Computed values

According to SCAN, HfSi<sub>2</sub> (hafnium disilicide) (P6/mmm) has an average volume per atom of 15.9 Å3/atom. In experiments on HfSi2 (Cmcm), the volume is 16.23 Å³/atom (diffraction).